First-principles data

anatase (TiO2), +2% [110] uniaxial strain / DFT (PBE) / frequency of the lowest Γ-point optical mode (negative values denote imaginary frequencies) 94.74 cm-1
GeSiC2 (P3m1), P3m1 order with 12% unlike pairs / PET-MAD-S 1.6 (machine-learned potential) / volume per atom 11.1 Å^3/atom
rhombohedral MnS (R-3m, #166), +1.6% strain along the [0001] axis, no transverse cell relaxation / DFT (PBE) / nearest-neighbor distance averaged over all atoms 2.579 Å / shortest Mn nearest-neighbour distance 2.579 Å / longest Mn–neighbour distance in the first coordination sphere 2.579 Å
CsRbAgAsCl6 (F-43m) / TPSS / hole effective mass mh* harmonically averaged over directions 0.419 m₀
MnZnO2 (P3m1) / DFT (PBE) (remark: doubtful: it includes the strain energy of another functional's geometry) / ΔHf -1.42 eV/atom
monoclinic Al5In3P2N2Sb4 (Cm, #8) / DFT (PBEsol) / ρ_calc 4.842 g/cm³ / nearest-neighbor distance averaged over all atoms 2.275 Å / a-axis lattice constant 13.39 Å / b-axis length 7.507 Å / lattice constant c 9.728 Å / cell angle beta (conventional cell) 132.2 degrees
orthorhombic Ca2Ge, ε_biax = -0.5% in the (001) plane / PET-MAD-S 1.6+D3(BJ) (machine-learned potential) / volume per atom 26.9 Å^3/atom [lab value: unstrained Ca2Ge (P63mc): volume = 31.39 Å³/atom (diffraction)]
rhombohedral B2NP (R3m, #160), +0.8% [0001] uniaxial strain / DFT (PBEsol) / volume per atom 8.8 Å^3/atom
trigonal Sr2GeMnO6 (P-3m1, #164), at 1.5 gigapascals / MACE-MPA-0 (machine-learned potential) (remark: not the ground state) / volume per atom 12.8 Å^3/atom
orthorhombic Y2Sc3Al2InN8 (Pmm2, #25), applied [100]–[010] shear of +5.4% / DFT (r2SCAN) / nearest-neighbor distance averaged over all atoms 2.190 Å / shortest Y nearest-neighbour distance 2.281 Å / longest Y–neighbour distance in the first coordination sphere 2.480 Å
trigonal Ge2Sb2Te5, applied [0001]–[1-100] shear of +2.4% / HSE06@PBE / calculated Eg 0.45 eV [lab value: unstrained Ge2Sb2Te5 (hexagonal, P-3m1): optical gap = 0.5 eV]
trigonal Pb2SnSe3 (P-3m1, #164) / DFT (PBE) (remark: doubtful: the gap is so narrow that the bands may be crossed or inverted) / calculated direct band gap 0.114 eV [lab value: Pb2SnSe3 (alloy, Fm-3m): band gap = 0.1 eV (film, doped, 2 K, infrared Landau-level magneto-spectroscopy)]
low quartz (SiO2) / DFT (PBEsol) / ΔE relative to Ima2 -2.81 meV per atom
orthorhombic Sr2SnZrO6 (Pmm2, #25), at 8 gigapascals / DFT (PBEsol) (remark: doubtful) / hole effective mass mh* harmonically averaged over directions 1.270 m₀
orthorhombic Pt2Ge (Pnma, #62) / DFT (PBEsol) / calculated Eg 0.00 eV
rhombohedral WCuAl10 (R-3, #148) / DFT (r2SCAN) / volume per atom 15.2 Å^3/atom
tetragonal KLaSn2O6 (P4/mmm, #123), initial symmetry P4/mmm / r2SCAN+rVV10 / calculated Eg 2.30 eV
TiMoTe4 (P-6m2), +1.5% shear strain between [11-20] and [0001] / r2SCAN+SOC / calculated Eg 0.00 eV
trigonal ordered GaP0.5As0.5 (P3m1, #156) / GLLB-SC / calculated direct band gap 1.594 eV [lab value: GaP0.5As0.5 (alloy, F-43m): smallest direct gap = 2.04 eV (polycrystal, 1e+17 carriers per cm³, 300 K, electroreflectance)]
orthorhombic Ge2BiGa3S8 (C222, #21) / RPBE / electronic density of states near the Fermi level (within about 0.4 eV) 0.180 states/eV per atom
cubic SrMgDySbO6 (F-43m, #216) / DFT (PBE) / electronic density of states near the Fermi level (within about 0.2 eV) 0.615 states/eV per atom / spin polarization ratio near the Fermi energy -95.34 % / max. atomic spin moment ms 4.896 μB
orthorhombic Sn2BiNbO6 (Amm2, #38) / r2SCAN+rVV10 / ΔHf -1.79 eV/atom
1T-HfSe2 (P-3m1, #164) / PBE+D3(BJ) / C33 46.32 GPa / C44 14.31 GPa
t-ZrO2, +1.2% [001] uniaxial strain / RPBE / volume per atom 12.0 Å^3/atom [lab value: unstrained ZrO2 (P42/nmc): volume = 11.13 Å³/atom (diffraction)]